Simulation summary

MgPtGa [P-62m] was studied in DFT-HSE06 (remark: doubtful: it includes the strain energy of another functional's geometry), where its energy of formation equals -0.81 eV/atom.
Within MACE-MPA-0 (machine-learned potential), triclinic AgAuGa<sub>2</sub>Se<sub>8</sub> [P-1, triclinic] is found to have an energy of formation of -0.15 eV/atom.
Within rev-vdW-DF2, KHCl2 [P21/m] is found to have a bulk modulus of 10 GPa.
Within DFT-HSE06, trigonal CsGeO<sub>6</sub>Br [P312, trigonal] is found to have a mean electron mass of 0.70 m_e.
In the lab, unstrained Sr2SnO4 (Cmce) shows an optical gap of 4.6 eV (roughly, at an unstated temperature, by optical absorption). Within DFT-HSE06, K2NiF4-type Sr<sub>2</sub>SnO<sub>4</sub> [I4/mmm, tetragonal] (-2% uniaxial strain along [110]) is found to have a theoretical band gap of 4.60 eV.
Within DFT-HSE06, monoclinic Sn<sub>4</sub>H<sub>8</sub>N<sub>2</sub>S<sub>2</sub> [C2/c, monoclinic] is found to have a theoretical band gap of 2.53 eV.
tetragonal MgZn<sub>7</sub>Se<sub>8</sub> [I-42m, tetragonal] was studied in GLLB-SC, where its theoretical smallest direct gap equals 2.550 eV.
Within PET-OMat-S (machine-learned potential), orthorhombic BaCa<sub>3</sub>S<sub>4</sub> [Cmmm, orthorhombic] (remark: without LO-TO splitting) is found to have a top optical phonon of 270 cm-1.
Within rSCAN, AlNiO3 [R3c] is found to have a net moment of 0.20 μB/atom.
cubic YGaBr<sub>6</sub> [Fm-3m, cubic] was studied in AM05, where its Poisson's ratio (Hill average) equals 0.279, its longitudinal speed of sound in a polycrystal equals 3.949 km/s, its transverse speed of sound in a polycrystal equals 2.186 km/s and its elastic Debye temperature equals 216.6 K.
orthorhombic BaPd<sub>2</sub>In<sub>5</sub> [Immm, orthorhombic] was studied in WC (remark: doubtful: it includes the strain energy of another functional's geometry), where its energy of formation equals -0.52 eV/atom.
Within DFT-PBEsol, cubic NaBaCoH<sub>6</sub> [F-43m, cubic] is found to have a lowest optical phonon at the zone centre (negative if imaginary) of 121.7 cm⁻¹.
Within DFT-HSE06, tetragonal Mg<sub>3</sub>LiHg<sub>2</sub> [P4/mmm, tetragonal] (remark: doubtful: it includes the strain energy of another functional's geometry) is found to have an energy of formation of -0.23 eV/atom.
Within optB88-vdW, orthorhombic WNi [Pmma, orthorhombic] is found to have a theoretical band gap of 0.00 eV.
rhombohedral C<sub>4</sub>Cl<sub>3</sub>CoO<sub>4</sub>Sn [R3, rhombohedral] was studied in r2SCAN+D3(BJ), where its mean electron mass equals 2.85 m_e.
Within OFR2, UCuP2 [P4/nmm] is found to have a density of states within about 0.2 eV of the Fermi level of 0.902 states/eV per atom, a spin polarisation near the Fermi level of 72.33 % and a largest spin moment on one atom of 2.058 μB.
Within r2SCAN+D3(BJ), monoclinic C<sub>7</sub>H<sub>5</sub>P [Pc, monoclinic] is found to have a volume of 11.9 Å³/atom.
Measurements on CrSi (P213) find a formation enthalpy of -53.3 kJ/mol (298 K, Knudsen effusion mass spectrometry). cubic CrSi [Pm-3m, cubic] was studied in revTPSS, where its energy of formation equals -0.16 eV/atom.
Ca4H6BrCl [C2/m] was studied in DFT-r2SCAN (remark: doubtful), where its mean electron mass equals 0.60 m_e.
TiVMn4 [P-3m1] was studied in SevenNet-0 (machine-learned potential), where its volume equals 12.1 Å³/atom.
Within r2SCAN+D3(BJ), trigonal ScBi<sub>3</sub>Sb<sub>2</sub>Te<sub>9</sub> [P3m1, trigonal] is found to have a volume of 33.4 Å³/atom.
Experimentally, unstrained NiO (Fm-3m) has an ordered moment of 1.77 μB (for Ni). Within r2SCAN+rVV10, tetragonal NiO [I4/m, tetragonal] (on the lattice of SnO) is found to have a density of states within about 0.2 eV of the Fermi level of 0.654 states/eV per atom, a spin polarisation near the Fermi level of -80.27 % and a largest spin moment on one atom of 1.508 μB.
Within DFT (LDA), C50H56F4N4S2 [P-1] (remark: doubtful: it includes the strain energy of another functional's geometry) is found to have an energy of formation of -0.14 eV/atom.
CaMnIrGe2 [I-4m2] was studied in DFT-PBEsol, where its density of states within about 0.2 eV of the Fermi level equals 0.341 states/eV per atom, its spin polarisation near the Fermi level equals -4.96 %, its largest spin moment on one atom equals 2.650 μB, its magnetocrystalline anisotropy (positive for an easy axis) equals 0.363 meV/atom, its magnetocrystalline anisotropy per volume (positive for an easy axis) equals 3.378 MJ/m³ and its orbital moment of the most magnetic element equals 0.073 μB.
monoclinic SrSnP<sub>2</sub>O<sub>8</sub> [C2/m, monoclinic] was studied in DFT-HSE06, where its theoretical smallest direct gap equals 6.004 eV and its hole mass (harmonic mean over directions) equals 1.944 m_e.
When GeSe2 (P21/c) is measured, the band gap is 2.74 eV (at an unstated temperature). Within evGW0@r2SCAN, cristobalite-like GeSe<sub>2</sub> [I-42d, tetragonal] is found to have a theoretical smallest direct gap of 3.086 eV.
Within DFT-PBEsol, Cu4GaGe3 [R3] is found to have a volume of 14.3 Å³/atom.
cubic V<sub>3</sub>Al [Pm-3n, cubic] (+0.5% biaxial strain in the (001) plane) was studied in BEEF-vdW, where its density of states within about 0.2 eV of the Fermi level equals 1.893 states/eV per atom and its mean in-plane stress, positive in tension equals -0.542 GPa.
Within BEEF-vdW, orthorhombic Ti<sub>5</sub>CrMn<sub>6</sub> [Immm, orthorhombic] (+3% uniaxial strain along [010], other dimensions held) is found to have a theoretical band gap of 0.00 eV.
rhombohedral Ti<sub>2</sub>InN [R3m, rhombohedral] (-4.5% biaxial strain in the (11-20) plane, other dimensions held) was studied in HLE17, where its density of states within about 0.2 eV of the Fermi level equals 0.596 states/eV per atom and its mean Fermi velocity equals 2.416 10⁵ m/s.
Within DFT-HSE06, orthorhombic RhNiPt<sub>2</sub>Al<sub>4</sub> [Imm2, orthorhombic] (-2.4% uniaxial strain along [010]) is found to have a theoretical band gap of 0.00 eV.
Within rVV10, Mn5Ga2Al [I4/mmm] (remark: not the ground state) is found to have a bulk modulus of 153 GPa.